Calculations on Sr$_{3}$CaN$_{2}$F$_{2}$ in R$\bar{3}$m with HSE yield a bulk modulus of 62 GPa.
With GGA-PBEsol, we obtain for ordered Sn$_{0.5}$Si$_{0.5}$O$_{2}$ in Cmmm a formation enthalpy of -2.13 eV per atom.
Calculations on LiSrAs in P63/mmc with GGA-PBEsol (remark: without LO-TO splitting) yield a top zone-centre optical mode of 392 cm-1.
With GGA-PBEsol, we obtain for YHfIr2Al in I-4m2 an electronic density of states near the Fermi level (within about 0.2 eV) of 0.683 states/eV per atom.
Calculations on As$_{2}$S$_{2}$Se in R$\bar{3}$m with PET-OMat-S+D3(BJ) (machine-learned potential) (remark: without LO-TO splitting) yield a top zone-centre optical mode of 305 cm-1.
With HSE, we obtain for La$_{2}$PtCu in Amm2 an electronic density of states near the Fermi level (within about 0.2 eV) of 0.742 states/eV per atom and a mean carrier speed at the Fermi energy of 4.203 10⁵ m/s.
Calculations on KInO$_{2}$ in P6$_{3}$/mmc with r2SCAN+D3(BJ)-ATM yield a static ε$_{r}$ of 9.3.
Calculations on K$_{2}$Ca$_{2}$BiAs in P4mm with HSE yield a calculated E$_{g}$ (direct) of 1.724 eV.
With GGA-PBEsol, we obtain for A15 V3Au in Pm-3n a V/N of 13.9 A^3/atom. In the lab, V3Au (Pm-3m) shows a volume of 15.57 Å³/atom (diffraction).
With r²SCAN, we obtain for CsLiSnBr$_{5}$Cl in P1 a formation enthalpy of -1.45 eV per atom.
With r²SCAN, we obtain for NaIrS$_{2}$ in R$\bar{3}$m a formation enthalpy of -0.61 eV per atom.
Calculations on MgGaBi in F-43m with PET-OMat-S (machine-learned potential) (remark: without LO-TO splitting) yield a top zone-centre optical mode of 199 cm-1.